Calculations on lutetium niobate (LuNbO4) (P2/c) (biaxially strained by +0.75% in the (001) plane) with r²SCAN yield a lattice constant a of 5.097 Å, a lattice constant b of 5.403 Å, a lattice constant c of 5.230 Å, a density of 7.689 g/cm³, a mean distance to the nearest neighbour of 1.964 Å and a shortest distance from O to its first shell of neighbours of 1.862 Å.
Calculations on PtNi3Si4 (R3) (-4.5% biaxial strain in the (0001) plane) with PBE yield a density of states within about 0.2 eV of the Fermi level of 0.461 states/eV per atom, an energy relative to the unstrained cell of 32.35 meV/atom and a mean in-plane stress, positive in tension of -8.840 GPa.
Calculations on LiAgGeO3 (Pmm2) (uniaxial strain ∥ [001]: -0.5%) with PBE yield a longest distance from Ag to its first shell of neighbours of 2.507 Å and a mean transverse strain of 0.092 %.
With PET-OMat-S (machine-learned potential), we obtain for Ru2Ir5Co5 (P3m1) (biaxially strained by -0.75% in the (0001) plane) an energy relative to the unstrained cell of 2.469 meV/atom and a mean in-plane stress, positive in tension of -4.062 GPa.
Calculations on InGa3Se4 (P3m1) (biaxially strained by -1% in the (0001) plane) with SevenNet-l3i5+D3(BJ) (machine-learned potential) yield a lowest optical phonon at the zone centre (negative if imaginary) of 17.92 cm⁻¹.
Calculations on CrWHfN3 (P3m1) with PBEsol (remark: not the ground state) yield a volume of 9.9 Å³ per atom.
With PET-MAD-S 1.6+D3(BJ) (machine-learned potential), we obtain for Al2SeS (P3m1) (P3m1 order with 33% unlike pairs) an energy of formation of -0.93 eV per atom.
Calculations on a sheet of SnSe (+1.2% biaxial strain in its plane) with LDA (VWN) yield a calculated band gap of 0.99 eV.
With HSE06@PBE, we obtain for a nanosheet of cadmium iodide (CdI2) an ionization potential of 6.95 eV.
In the lab, unstrained GeO2 (P42/mnm) shows a volume of 9.23 Å³/atom (diffraction). With rigid-ion Morse (force field), we obtain for rutile GeO2 (P42/mnm) (+2.25% biaxial strain in the (001) plane) a volume of 9.7 Å³ per atom.
In the lab, unstrained Sr2Pd2In (C2/c) shows a volume of 25.54 Å³/atom (diffraction). With r²SCAN, we obtain for Sr2Pd2In (C2/c) (biaxially strained by +1.5% in the (100) plane) a volume of 26.2 Å³ per atom.
Calculations on LaScTa2O8 (Cm) (+1% uniaxial strain along [100]) with MACE-MPA-0 (machine-learned potential) yield an energy relative to the unstrained cell of 0.442 meV/atom and a uniaxial stress, positive in tension of 1.019 GPa.
Calculations on GaAlAs2 (Cm) with PBEsol yield a mean distance from the As site to its 4 nearest neighbours of 2.456 Å.
Calculations on HfV4C3 (P63/mmc) (P = 5 GPa) with r²SCAN yield a volume of 10.9 Å³ per atom.
Calculations on MgCdZn2O4 (Amm2) with PBE0@PBE yield a calculated smallest direct gap of 2.967 eV.
As measured, Si0.5Ge0.5 (diamond-type random alloy, Fd-3m) has a highest zone-centre phonon of 490 cm⁻¹ (film, 300 K, Raman scattering). With Tersoff (force field), we obtain for SiGe (Ama2) (+1.6% uniaxial deformation along [100], cell otherwise fixed) (remark: without LO-TO splitting) a top optical phonon of 487 cm⁻¹.